First-principles data

[r²SCAN0] Au₂Ge₂La (I4/mmm): Debye temperature = 253 K
[DFT-HSE06] Ca₃LiO₆Os (R3̄c): Debye temperature = 494 K
[HSE06+D3] Al₂₀LaTi₂ (Fd3̄m): Debye temperature = 627 K
[PBE0] A15 IrV₃ (Pm3̄n): Debye temperature = 542 K [experiment: Debye temperature = 445 K (calorimetric, specific heat)]
[r²SCAN0] fcc calcium: Debye temperature = 259 K [experiment: Debye temperature = 230 K (fcc, 298 K, calorimetric)]
[HSE06+D3] BaMn2Sb2 (I4/mmm) (remark: D3 may have made this false; near a switch in D3): Debye temperature = 229 K [experiment: Debye temperature = 202 K (tetragonal ThCr2Si2-type, calorimetric, heat capacity)]
[HSEsol] zinc-blende cadmium sulfide (F4̄3m): Debye temperature = 228 K [experiment: CdS (wurtzite, P63mc): Debye temperature = 215 K (calorimetric, low-temperature limit)]
[r²SCANh] layered LiO₂V (R3̄m): Debye temperature = 716 K
[PBE0] NiSi₃Y (Cmmm): Debye temperature = 590 K [experiment: Debye temperature = 466 K (orthorhombic Cmmm, single crystal, calorimetric, thermal relaxation calorimetry)]
[r²SCANh] rock-salt KBr (Fm-3m): Debye temperature = 179 K [experiment: Debye temperature = 177 K (representative value)]
[B3LYP] pyrite iron disulfide (Pa3̄): Debye temperature = 677 K [experiment: Debye temperature = 645 K (calorimetric, from T^3 region of heat capacity)]
[HSEsol] AsCNb₂ MAX phase: Debye temperature = 590 K [experiment: Debye temperature = 520 K (211 MAX phase, calorimetric)]
[HSE06+D3] potassium lutetium tungstate (C2/c): Debye temperature = 339 K [experiment: Debye temperature = 303 K (calorimetric, T^3 term of the low-temperature heat capacity)]
[HSEsol] orthorhombic zinc monoantimonide: Debye temperature = 272 K [experiment: Debye temperature = 248 K (orthorhombic ZnSb, single crystal, calorimetric, heat capacity)]
[PBE0] 1T-hafnium ditelluride (P3̄m1): Debye temperature = 135 K
[r²SCAN0] CsCl-type GdRh: Debye temperature = 268 K [experiment: Debye temperature = 198 K (CsCl type, polycrystal, calorimetric, heat pulse calorimetry)]